Formula & Space group & System & Method & Result & experiment \\
\hline
VIrPb & F-43m & - & r²SCAN & calculated minimum vertical band gap 1.139 eV & - \\
AlSb & F-43m & - & DSH & calculated minimum vertical band gap 2.323 eV & smallest direct gap 2.22 eV (300 K) \\
KSbSe$_2$ & #15 & in the KSbS$_2$ lattice & PBEsol & calculated minimum vertical band gap 0.830 eV & - \\
Cs$_2$AgAuTe$_2$ & #187 & +1% strain along the [0001] axis, no transverse cell relaxation & HSE06 & calculated minimum vertical band gap 0.278 eV; E(ε) − E(0) 0.378 meV/atom; σ (uniaxial, tension positive) 0.323 GPa & - \\
B$_7$NP$_6$ & #119 & - & GW (G₀W₀@r²SCAN) & calculated minimum vertical band gap 1.329 eV & - \\
GaAl2N3 & I4/mmm & +1.6% biaxial strain in the (001) plane & Hartree-Fock & calculated minimum vertical band gap 12.61 eV & GaAl2N3 (alloy, P63mc): band gap 4.87 eV (film, optical transmittance and reflectance) \\
CuAu-ordered copper aluminum diselenide & - & - & HSE06+D3 & calculated minimum vertical band gap 2.136 eV & CuAlSe2 (chalcopyrite, I-42d): band gap 2.71 eV \\
Ca4O3S & I-42m & at 12 GPa & vdW-DF3-opt1 & calculated minimum vertical band gap 3.790 eV & - \\